Simulation summary

Calculations on AlB3As4 [R3m, no. 160] (pressurized to 10 GPa) with GFN1-xTB (tight binding) yield a volume of 14.0 Å³ per atom.

Calculations on the francium zinc hydride Fr2ZnH4 [I4/mmm, no. 139] with r2SCAN yield a hole mass (harmonic mean over directions) of 1.165 m_e.

Calculations on ScNb2Al4 intermetallic [I4/mmm, no. 139] with SevenNet-0 (machine-learned potential) yield a bulk modulus of 112 GPa.

With LDA, we obtain for Ba3OSe2 [P-3m1] (on the lattice of Ba3OS2) a computed smallest direct gap of 1.752 eV.

With PBEsol, we obtain for Hg2Cd2Se3Te [Pm, no. 6] (+1.5% biaxial strain parallel to (100), zero out-of-plane strain) (remark: without LO-TO splitting) a highest zone-center phonon frequency of 177 cm⁻¹.

With HSEsol, we obtain for Pb4CGe3 [P-4m2, no. 115] a density of states within about 0.2 eV of the Fermi level of 0.201 states/eV per atom.

Calculations on 4H-SiC [P63mc] (started as P63mc) with PBEsol yield a volume of 10.4 Å³ per atom. When SiC (R3m) is measured, the volume is 10.33 Å³/atom (diffraction).

With HSEsol, we obtain for PtNi2Si4 [R-3m] (at 9 GPa) a volume of 12.7 Å³ per atom.

With r2SCAN+rVV10, we obtain for the zirconium ruthenium boride ZrRu3B [Pm-3m, no. 221] a density of states within about 0.2 eV of the Fermi level of 0.439 states/eV per atom.

With OFR2, we obtain for the indium gallium aluminum phosphide InGaAl2P4 [P-42m, no. 111] a volume of 21.5 Å³ per atom.

With r2SCAN, we obtain for BaSr3Cl4Br4 [I4mm] a density of 3.695 g/cm³, a mean distance to the nearest neighbour of 3.119 Å, a lattice constant a of 7.295 Å, a lattice constant c of 14.55 Å, a mean distance from Sr to its 8 nearest neighbours of 3.136 Å and a mean distance from Ba to its 8 nearest neighbours of 3.221 Å.

Calculations on ZnZrRuRh intermetallic [F-43m, no. 216] with HSE06 yield a density of states within about 0.2 eV of the Fermi level of 0.491 states/eV per atom, a mean Fermi velocity of 6.093 10⁵ m/s, a shear modulus (Hill average) of 80.13 GPa, a Young's modulus (Hill average) of 210.7 GPa, an elastic constant C11 of 284.7 GPa and an elastic constant C12 of 142.0 GPa.

Calculations on the rubidium lithium zinc sulfide RbLiZnS2 [I-4m2, no. 119] with PBEsol+D3 yield a formation energy of -1.25 eV per atom.

With HSE06, we obtain for Hg2GeTe4 [I-42m, no. 121] a computed smallest direct gap of 1.172 eV. In the lab, Hg2GeTe4 (I-4) shows a band gap of 0.4 eV (polycrystal, Goldsmid-Sharp estimate from the measured Seebeck maximum).

With optB86b-vdW, we obtain for TiTe [Pnma] a volume of 21.2 Å³ per atom. As measured, TiTe (P63/mmc) has a volume of 20.34 Å³/atom (diffraction).

Calculations on Zn4Ag3 intermetallic [I4/mmm, no. 139] with LDA yield a density of states within about 0.2 eV of the Fermi level of 0.257 states/eV per atom.

Calculations on W3VN4 [Pm] with r2SCAN yield a mean distance from the V site to its 4 nearest neighbours of 1.916 Å.

With PET-OMAD-S (machine-learned potential), we obtain for Sr4AsP [Cmcm, no. 63] (remark: without LO-TO splitting) a highest zone-center phonon frequency of 215 cm⁻¹.

Calculations on the sodium lithium tin bromide NaLiSn2Br6 [R3, no. 146] with MS0 yield a hole mass (harmonic mean over directions) of 0.785 m_e.

Calculations on Si7C [P-4m2] with PET-OMAD-S (machine-learned potential) yield a mean lattice thermal conductivity at 300 K of 38.91 W/(m K), a lattice thermal conductivity across the c axis at 300 K of 42.45 W/(m K), a lattice thermal conductivity along the c axis at 300 K of 31.82 W/(m K) and a mean lattice thermal conductivity at 300 K with a single isotope of each element of 40.02 W/(m K).

Calculations on ZnHgSe2 [Cm] with SCAN (remark: doubtful: the gap is so narrow that the bands may be inverted) yield a hole mass (harmonic mean over directions) of 0.081 m_e.

Calculations on 1T-PdSe2 [P-3m1] (-2% uniaxial strain along [0001]) with HSE06 yield a computed band gap of 0.00 eV. As measured, unstrained PdSe2 (layered pentagonal, Pbca) has a band gap of 0.5 eV (optical transmission and reflection).

Calculations on Sr2RuGa [R3m] (+0.75% biaxial strain in the (0001) plane) with r2SCAN+rVV10 yield a volume of 32.8 Å³ per atom.

Calculations on the barium strontium calcium sulfide Ba3SrCa2S6 [Cm, no. 8] with HISS yield a computed smallest direct gap of 3.724 eV.